Simulation summary

PBE0@PBE gives the (110) surface of cubic BAs (#216) (thickness t = 6.8 Å) a valence band maximum below the vacuum level of 5.98 eV. rVV10 gives a Fe substitutional on Co in H$_2$CoO$_2$ (#12) (on 1 of 10 sublattice sites) an a-axis length of 5.679 Å, a b-axis length of 3.157 Å, a unit-cell parameter c of 4.575 Å, a mean distance between the dopant and its 6 nearest neighbours of 2.133 Å and a change in cell volume per atom of 0.252 %. WC predicts that the (110) surface of L10 FePt (P4/mmm) (7.6 Å film) has a density of states within about 0.2 eV of the Fermi energy of 1.115 states/eV per atom, a spin polarization around the Fermi energy of -49.71 % and a largest atomic spin magnetic moment of 3.087 μ_B. PET-MAD-S 1.6+D3(BJ) (machine-learned potential) predicts that ordered In$_{0.5}$Ga$_{0.5}$Se (#160) (remark: without LO-TO splitting) has a top zone-centre optical mode of 267 cm-1. GGA-PBE predicts that a Cl substitutional on Te (site 2 of 3) in ordered WSe$_{0.5}$Te$_{1.5}$ (#156) (with 8.33% chlorine) has a theoretical energy gap between occupied and unoccupied states of 0.000 eV. LDA predicts that a freestanding sheet of WTeSe (#6) (2 ML) has a theoretical electronic band gap of 0.00 eV. revPBE gives NiFe$_4$ (#12) (remark: doubtful: it includes the strain energy of another functional's geometry) a heat of formation of 0.04 eV atom⁻¹. RPBE predicts that the (11-20) surface of HgCdSeTe (#160) (thickness t = 6.7 Å) has a valence band maximum below the vacuum level of 5.14 eV. GGA-PBE gives a neutral C antisite on the Si site in MoSiC$_2$ (#186) (calculated in a cell of 32 atoms) a density of states within about 0.4 eV of the Fermi energy of 0.531 states/eV per atom. HSE06@PBE predicts that the (11-20) surface of MgCd2ZnS4 (P3m1) (6.0 Å film) has a theoretical electronic band gap of 3.40 eV. When ZrB2 (P6/mmm) is measured, the work function is 3.67 eV (extrapolated to 0 K; increases linearly with temperature, thermionic emission). RPBE gives the (11-20) surface of AlB2-type ZrB$_2$ (thickness t = 6.3 Å) a work function Φ of 3.55 eV. SevenNet-l3i5 (machine-learned potential) gives GaIn$_3$Mg$_2$O$_8$ (#166) a heat of formation of -1.92 eV atom⁻¹. GGA-PBE gives the (11-20) surface of ordered InP$_{0.2}$As$_{0.8}$ (#160) (thickness t = 8.6 Å) a valence band maximum below the vacuum level of 4.87 eV. GGA-PBE gives a Cd substitutional on In (4-fold site) in In$_2$NAs (#156) (with 25% cadmium) a density of states within about 0.4 eV of the Fermi energy of 0.242 states/eV per atom. GGA-PBEsol predicts that the (100) surface of Ta2WMo2 (C2/m) (6.5 Å film) has a density of states within about 0.2 eV of the Fermi energy of 1.188 states/eV per atom. HSE06+D3(BJ) predicts that the (11-20) surface of delafossite InCuO$_2$ (#166) (thickness t = 8.4 Å) has a theoretical direct gap E$_g$,dir of 1.337 eV. r²SCAN predicts that the (110) surface of NbTaHfC$_3$ (#107) (thickness t = 9.0 Å) has a surface energy per unit area of 1.56 J/m^2. Experimentally, GeSe (Pnma) has an electron affinity of 4.27 eV (ionisation energy less the band gap). GGA-PBE predicts that a freestanding sheet of α-GeSe (#62) (2 ML) has an electron affinity (EA) of 3.44 eV. LDA predicts that the (001) surface of AgCa (#63) (thickness t = 11.7 Å) (remark: doubtful: it includes the strain energy of another functional's geometry) has a surface energy per unit area of 0.83 J/m^2. SevenNet-l3i5 (machine-learned potential) gives ScTaFeCo (P4mm) a volume of 14.8 Å³ per atom. In the lab, Nb (Im-3m) shows a volume of 18.07 Å³/atom (diffraction). GGA-PBEsol gives Nb (Im-3m) a volume of 17.5 Å³ per atom. r2SCAN+rVV10+SOC predicts that TeSe (#3) (remark: doubtful: it includes the strain energy of another functional's geometry) has a mixing energy relative to Te and Se in the P3121 structure of 11.90 meV per atom. GGA-PBEsol gives In$_2$GaB$_3$Al$_2$P$_8$ (#6) a bulk modulus K of 98 GPa. GGA-PBE predicts that the (100) surface of W$_2$Ta (#69) (thickness t = 4.8 Å) (remark: doubtful: the cells may differ in a second way, such as a distortion that only some of them made, so their differences needn't come from the stated change) has a work function Φ of 3.99 eV.